Task: estimate the GGA-PBE result for SnPdRhCo [F4̄3m] (at 15 GPa).
Answer: average DOS within approximately ±0.2 eV of the Fermi level 1.090 states/eV per atom, average Fermi velocity 2.333 10⁵ m/s, spin polarization near the Fermi level -55.52 % and largest local magnetic moment (spin contribution) 1.637 μ_B

Q: What does GGA-PBE give for NbTiHfN₃ [Imm2]?
A: The average DOS within approximately ±0.2 eV of the Fermi level is 0.360 states/eV per atom.

Q: What does LDA give for body-centered cubic gold (remark: doubtful)?
A: The average DOS within approximately ±0.2 eV of the Fermi level is 0.268 states/eV per atom.

Q: What does LDA give for FePd₃ [C2/m] (on the lattice of Ni3Fe)?
A: The average DOS within approximately ±0.2 eV of the Fermi level is 0.974 states/eV per atom, the average Fermi velocity is 3.519 10⁵ m/s, the spin polarization near the Fermi level is -17.05 % and the largest local magnetic moment (spin contribution) is 2.706 μ_B.
In the lab, unstrained FePd3 (ordered AuCu3 type, Pm-3m) shows an ordered moment of 2.73 μB (for Fe).

Task: estimate the LDA result for WGeSi [Cm] (+3% uniaxial strain along [010], other dimensions held).
Answer: average DOS within approximately ±0.2 eV of the Fermi level 0.171 states/eV per atom

Task: estimate the WC result for Cu₂CaBaO₄ [Amm2] (at 2 GPa).
Answer: average DOS within approximately ±0.2 eV of the Fermi level 0.183 states/eV per atom

Task: estimate the GGA-PBE result for TiSi [Cmmm] (+2% uniaxial strain along [010], other dimensions held).
Answer: average DOS within approximately ±0.2 eV of the Fermi level 0.620 states/eV per atom, E_strain 2.616 meV per atom and uniaxial normal stress (compression negative) 2.658 GPa

Task: estimate the GGA-PBEsol result for FeCo [Cmmm] (-3% biaxial strain in the (001) plane).
Answer: average DOS within approximately ±0.2 eV of the Fermi level 0.944 states/eV per atom, spin polarization near the Fermi level -57.35 %, largest local magnetic moment (spin contribution) 2.459 μ_B and mean in-plane stress (negative in compression) -14.25 GPa
When unstrained FeCo (Pm-3m) is measured, the ordered moment is 2.9 μB (for Fe).